| compound | space group | case | functional | calculated energy band gap [eV] | measured |
|---|---|---|---|---|---|
| La4Se3SCl4 | Pm | - | HSE06 | 2.18 | - |
| ScOBr | C2/m | - | LDA | 3.08 | - |
| ordered Ge0.5Si2.5N4 | F-43m, No. 216 | +1.6% uniaxial strain along [111], other dimensions held | RS-DDH | 5.00 | - |
| PdNiCuSn | I-4m2, No. 119 | - | rev-vdW-DF2 | 0.00 | - |
| SrPdO3 | C2/m | +2% biaxial strain in the (010) plane | B3PW91 | 3.27 | - |
| ZrCl4 (zirconium(IV) chloride) | I-42m, No. 121 | at 2 GPa | AK13 | 4.77 | - |
| KNi2Se2 | I4/mmm, No. 139 | - | PBEsol | 0.00 | band gap 0 eV (metallic, no gap) |
| CoPd5 | P-62m, No. 189 | +2.25% biaxial strain in the (10-10) plane, other dimensions held | HSE06 | 0.00 | - |
| CoNi3Mn2 | P3m1, No. 156 | - | TASK | 0.00 | - |
| Au3TaSe4 | P-43m, No. 215 | - | r²SCAN | 0.63 | - |
| AuIn3As2Te2 | P-4m2, No. 115 | +2.25% shear strain between [110] and [001] | r2SCAN+SOC | 0.00 | - |
| In5N2P2As | R3m, No. 160 | +2.4% biaxial strain in the (0001) plane | TASK | 0.00 | - |
| Cs2SnCl2I2 | I4/mmm, No. 139 | +1.6% biaxial strain in the (100) plane | HSE06 | 2.18 | unstrained Cs2SnCl2I2 (I4/mmm): optical gap 2.62 eV |
| CdGa4Sb4Te | R3m | on the lattice of CdGa4Bi4Te | optB88-vdW | 0.00 | unstrained CdGa4Sb4Te (alloy, F-43m): band gap 0.8 eV (300 K, handbook value) |
| ordered Ga0.75Al0.25P0.5As0.5 | R3m, No. 160 | - | WC | 1.18 | - |
| SrPb4Se2S3 | Immm, No. 71 | - | LDA | 0.67 | - |